Simulation summary

tetragonal Cu2SrSb2 (P4/nmm), (1 0 0) facet, 6.8 Å film by r2SCAN meta-GGA → work function 4.1 eV
monoclinic Ge2Sb2Te5 (GST) (Cm), (0 1 0) facet, 9.2 Å film by WC → work function 4.6 eV [experiment: Ge2Sb2Te5 (metastable rock salt, Fm-3m): work function 5.1 eV (film, (111) face, laser photoemission)]
Pt2GeSi, (010) film, about 12 Å thick (on the ordered crystal's own axes), with Sn for the outermost Ge by DFT (PBEsol) → work function 4.5 eV
alpha-tungsten disilicide, (0 0 1) facet, 7.8 Å film by r²SCAN+SOC → work function 4.6 eV [experiment: WSi2 (I4/mmm): work function 4.62 eV]
CuZr2 (I4/mmm), (110) surface, 6.8 Å film by MS2 → work function 3.9 eV
Al (aluminum), (001) slab, about 10 Å thick, with Ni for the outermost Al by PBEsol+SOC → work function 4.5 eV
hexagonal Al5Mo (P6_322), (10-10) facet, 8.5 Å film by DFT (PBEsol) → work function 4.2 eV
hexagonal YLa (P-6m2), (11-20) facet, 5.3 Å film by vdW-DF-C09 → work function 2.2 eV
rhombohedral Sn2AsI (R-3m), (11-20) facet, 8.5 Å film by RPBE → work function 3.9 eV
tetragonal LaB5C (P4mm), (1 1 0) facet, 8.8 Å film by DFT-LDA → work function 5.0 eV
orthorhombic Mo2WTa (Cmm2), (0 1 0) facet, 4.6 Å film by r2SCAN meta-GGA → work function 4.6 eV
tetragonal Al2CuRh (P4/mmm), (1 1 0) facet, 4.2 Å film by RPBE → work function 4.5 eV
trigonal Al2InP3 (P3m1), ultrathin sheet, 2 layers by rVV10 (remark: doubtful) → work function 5.8 eV
rutile ruthenium dioxide, (0 0 1) facet, 7.8 Å film by DFT (PBE) → work function 4.4 eV [experiment: RuO2 (P42/mnm): work function 4.9 eV]
rhombohedral In3Te4 (R-3m), ultrathin sheet, 2 layers by DFT-LDA → work function 5.1 eV
orthorhombic AlFe2B2 (Cmmm), (1 0 0) facet, 5.8 Å film by r2SCAN meta-GGA (remark: doubtful) → work function 4.7 eV
tetragonal BaFe2As2 (I4/mmm), (100) surface, 9.8 Å film by r²SCAN+rVV10 (remark: doubtful) → work function 3.8 eV [experiment: BaFe2As2 (122-type iron arsenide, I4/mmm): work function 1.8 eV ((001) face, photoemission spectroscopy)]
η-Sn4Au (Ccce), (0 0 1) facet, 9.8 Å film by DFT (PBE) → work function 4.3 eV
TaS2 (tantalum disulfide), phosphorus dopant on a sulfur site in a sheet, 1 in 24 by r2SCAN meta-GGA → work function 6.1 eV
orthorhombic CoTiSi (Pnma), (1 0 0) facet, 12.2 Å film by r2SCAN meta-GGA → work function 4.9 eV
CoPdNi (P3m1), (11-20) surface, 3.9 Å film by DFT (PBEsol) → work function 4.7 eV
PdSi (Pmmn), (001) surface, 15.0 Å film by vdW-DF → work function 4.1 eV
rhombohedral Pb2SSe (R-3m), (11-20) facet, 6.4 Å film by DFT (PBEsol) → work function 4.3 eV
HfNiSi (F-43m), (110) surface, 6.1 Å film by rev-vdW-DF2 → work function 4.3 eV